Computed values

Q: What does HSE06@PBE give for 4H-SiC in P63mc (at 6 GPa)?
A: The calculated band gap is 3.2 eV.
As measured, SiC (4H, P63mc) at ambient pressure has a band gap of 3.29 eV.

Task: estimate the HSE06@PBE result for Sn3S4Se2 in Cm (-2.25% (001) biaxial strain, out-of-plane dimension fixed).
Answer: calculated band gap 1.4 eV

Q: What does PBEsol give for Ca2Nb2O7 in Fd-3m (+1% biaxial strain in the (110) plane, other dimensions held)?
A: The calculated band gap is 1.7 eV.
Experimentally, unstrained Ca2Nb2O7 (phase not stated) has a band gap of 4.3 eV (powder).

Q: What does PBE give for WMo2SnSe8 in P-6m2?
A: The calculated band gap is 0.0 eV.

Task: estimate the LDA result for KLuSTe in R3m.
Answer: calculated band gap 1.1 eV

Task: estimate the PBE0@PBE result for Si in C2/m.
Answer: calculated band gap 1.4 eV
As measured, Si (phase not stated) has a band gap of 1.12 eV (298 K, indirect, bulk).

Task: estimate the PBEsol+U result for WCrO6 in P4/mmm (-3% biaxial strain in the (001) plane).
Answer: calculated band gap 0.0 eV

Q: What does HSE06 give for Ag2S in Cmcm (Cmc21 symmetry before relaxation)?
A: The calculated band gap is 2.3 eV.
In the lab, Ag2S (P21/c) shows a band gap of 0.92 eV (powder, diffuse reflectance spectroscopy).

Task: estimate the PBEsol result for Cs2TlBiBr6 in Fm-3m (-2.25% (001) biaxial strain, out-of-plane dimension fixed).
Answer: calculated band gap 1.4 eV

Q: What does rev-vdW-DF2 give for GeTa4C4Sn in P3m1?
A: The calculated band gap is 0.0 eV.

Task: estimate the PBE0 result for Li2ZnZrH8 in P-1 (at 5 GPa).
Answer: calculated band gap 3.5 eV

Q: What does GW (G₀W₀@LDA) give for Ga2AlP2As in P3m1?
A: The calculated band gap is 2.0 eV.

Task: estimate the PBEsol result for YNbO4 in P2/c (ε_biax = +0.75% in the (010) plane).
Answer: calculated band gap 3.3 eV
When unstrained YNbO4 (monoclinic fergusonite, C2/c) is measured, the band gap is 4.56 eV (powder, 300 K, diffuse reflectance).

Task: estimate the WC result for GeHfO3 in Pm-3m (at 3 GPa).
Answer: calculated band gap 1.5 eV

Q: What does GW (G₀W₀@PBE) give for wurtzite GaP?
A: The calculated band gap is 2.0 eV.
When GaP (P63mc) is measured, the band gap is 2.19 eV (nanostructure, film, 10 K, photoluminescence excitation).

Task: estimate the LDA result for Ag3Sb in Pmmn (ε_biax = +3% in the (010) plane).
Answer: calculated band gap 0.0 eV
Experimentally, unstrained Ag3Sb (phase not stated) has a band gap of 0 eV (metallic, no gap).

Task: estimate the HSE06@PBE result for Ga3AlSb4 in P-4m2.
Answer: calculated band gap 0.9 eV

Task: estimate the PBEsol result for hcp Ru in P63/mmc (+1.12% [0001]/[1-100] shear strain).
Answer: calculated band gap 0.0 eV
Experiment gives unstrained Ru (P63/mmc) a band gap of 0 eV (a metal, no gap).

Task: estimate the r²SCAN+rVV10 result for Mo4Se3Te5 in P3m1.
Answer: calculated band gap 0.6 eV

Task: estimate the PBE+D3(BJ) result for In2SeS in P-6m2.
Answer: calculated band gap 0.5 eV

Q: What does LDA give for CdAl2CSi in P3m1 (at 3 GPa)?
A: The calculated band gap is 0.0 eV.

Q: What does PBE0@PBE give for cubic perovskite CsPbI3?
A: The calculated band gap is 2.6 eV.

Q: What does HSEsol give for W2TeO9 in Imma (Imma order with 67% unlike pairs)?
A: The calculated band gap is 2.8 eV.

Task: estimate the PBE result for Y2CuO4 in I4/mmm (at 4 GPa).
Answer: calculated band gap 0.0 eV